HfMgO₆Y₂ (No. 14) was studied in r2SCAN0, where its computed widest gap near the Fermi level equals 7.618 eV and its computed gap between filled and empty levels equals 7.618 eV. Within DD-PBE0, Se substituting for S (site 1 of 2) in SrCa5S6 (C2/m) (1 in 18) is found to have a computed widest gap near the Fermi level of 3.922 eV and a computed gap between filled and empty levels of 3.922 eV. Within DD-r2SCANH, O substituting for S in Cs3RbS2 (P-4m2) (1 in 16) is found to have a computed widest gap near the Fermi level of 3.793 eV and a computed gap between filled and empty levels of 3.793 eV. A neutral At vacancy (site 2 of 4) in CdAt3 (C2) (32-atom cell) was studied in r2SCAN, where its computed widest gap near the Fermi level equals 1.747 eV and its computed gap between filled and empty levels equals 0.000 eV. Substitutional selenium on the tellurium site (next to 2 Cd and 2 Mg) in CdMg₃Te₄ (No. 115) (substitution level 1/16) was studied in r2SCAN+D3(BJ), where its computed widest gap near the Fermi level equals 2.432 eV and its computed gap between filled and empty levels equals 2.432 eV. Experimentally, CdMg3Te4 (alloy, F-43m) has a band gap of 2.8 eV (film). Within HSE06, a neutral S interstitial in RaHfS3 (Amm2) (30-atom cell) is found to have a computed widest gap near the Fermi level of 1.242 eV and a computed gap between filled and empty levels of 0.000 eV. N substituting for O (site 2 of 6) in TaNbO5 (C2) (5% N) was studied in GW (G₀W₀@r2SCAN), where its computed widest gap near the Fermi level equals 1.803 eV and its computed gap between filled and empty levels equals 1.408 eV. Substitutional aluminum on the tin site in LiNbOsSn (No. 216) (12.5% Al doping) was studied in HSE06, where its computed widest gap near the Fermi level equals 0.755 eV and its computed gap between filled and empty levels equals 0.000 eV. Within r2SCAN, a neutral Ba vacancy (4-fold site) in BaSn2O3 (C2) (36-atom cell) is found to have a computed widest gap near the Fermi level of 1.695 eV and a computed gap between filled and empty levels of 0.000 eV. Substitutional mercury on the cadmium site in CdMgS₃Zn (No. 5) (substitution level 1/5) was studied in HSE06, where its computed widest gap near the Fermi level equals 2.892 eV and its computed gap between filled and empty levels equals 2.892 eV. Substitutional bromine on the iodine site (site 3 of 4) in Cs₂HgI₄ (No. 4) (substitution level 1/16) was studied in r2SCAN, where its computed widest gap near the Fermi level equals 2.409 eV and its computed gap between filled and empty levels equals 2.409 eV. Si substituting for Ga (next to 1 Ga and 3 Se) in In2Ga2Se3Te (P1) (1 in 8) was studied in LDA, where its computed widest gap near the Fermi level equals 0.233 eV and its computed gap between filled and empty levels equals 0.000 eV. Within HSE06, C substituting for N in Ba4N2FBr (R-3m) (1 in 8) is found to have a computed widest gap near the Fermi level of 1.191 eV, a computed gap between filled and empty levels of 1.191 eV, a net spin moment of the cell of 1 μB and a largest spin moment on one atom of 0.681 μB. A neutral magnesium vacancy in Cd₂HgMgTe₄ (No. 38) (calculated in a cell of 32 atoms) was studied in HSE06, where its computed widest gap near the Fermi level equals 1.106 eV and its computed gap between filled and empty levels equals 0.000 eV. Within HSE06, MgO₃Zn₂ (No. 20) is found to have a computed widest gap near the Fermi level of 3.268 eV and a computed gap between filled and empty levels of 3.268 eV. Experiment gives MgO3Zn2 (alloy, P63mc) a band gap of 3.99 eV (film, optical transmission). Within WC, substitutional phosphorus on the oxygen site (4-fold site) in orthorhombic CaGeO₃ perovskite (substitution level 1/24) is found to have a computed widest gap near the Fermi level of 0.859 eV and a computed gap between filled and empty levels of 0.859 eV.